Calculated properties

crystal & symmetry & case & method & remark & result & lab value \\
\hline
Ta3V & Cmcm & - & DFT-HSE06 & - & DOS within ~0.2 eV of EF 1.157 states/eV per atom & - \\
stannite Cu2CdSiTe4 & I-42m & - & B3LYP+SOC & - & calculated direct gap Eg,dir 1.139 eV & - \\
anatase TiO2 & I4_1/amd, No. 141 & - & DFT (LDA) & - & volume 11 Å3/atom & volume 11.36 Å³/atom (diffraction) \\
Ca3Ni2O5 & Immm, No. 71 & - & DFT-r2SCAN & without LO-TO splitting & top zone-centre optical mode 666 cm-1 & - \\
SrCa3Zn2 & P4mm & - & PET-OMat-S (machine-learned potential) & without LO-TO splitting & top zone-centre optical mode 163 cm-1 & - \\
NbSi & Cmcm, No. 63 & - & SOGGA & - & ΔEf -0.7 eV atom⁻¹ & - \\
PtGe2 & Pnnm, No. 58 & - & DFT (LDA) & - & ΔEf -0.4 eV atom⁻¹ & - \\
RuAlCl6 & R-3m, No. 166 & uniaxial strain ∥ [0001]: +2% & DFT-r2SCAN & not the ground state; doubtful: the run may have ended in a false, metastable or unconverged electronic or spin state & calculated energy band gap 0.0 eV & - \\